Calculated properties

compound, symmetry, case, method, result, experiment
tetragonal NbRhAl₂, "P4/mmm, no. 123", -, MS0, average volume per atom 14.8 Å³ per atom, -
CdMgS2, P4/mmm, -, PBEsol+SOC, average volume per atom 18.8 Å³ per atom, -
hexagonal diamond Si, -, +1% uniaxial strain along [0001], WC, average volume per atom 20.4 Å³ per atom, "unstrained Si (Fd-3m): volume = 20.02 Å³/atom (300 K, diffraction)"
rhombohedral Mg₂HgZn₂O₅, "R3m, no. 160", -, r²SCAN, average volume per atom 12.8 Å³ per atom, -
orthorhombic CdSn₃O₄, "Amm2, no. 38", -1% biaxial strain in the (001) plane, v2-sregTM, calculated band gap 0.00 eV, -
antiperovskite Sc₃InN, -, -2.4% uniaxial strain along [110], PBEsol, "density of states within about 0.2 eV of the Fermi energy 0.451 states/eV per atom; strain energy Es 6.860 meV/atom; uniaxial stress (+ tensile, − compressive) -5.452 GPa", -
monoclinic SnSi₇, "Cm, no. 8", -0.8% biaxial strain in the (001) plane, PBEsol, average volume per atom 21.3 Å³ per atom, -
hexagonal Y₃PtGa₃Si₂, "P6̄2m, no. 189", -, HSE06, enthalpy of formation -0.92 eV/atom, -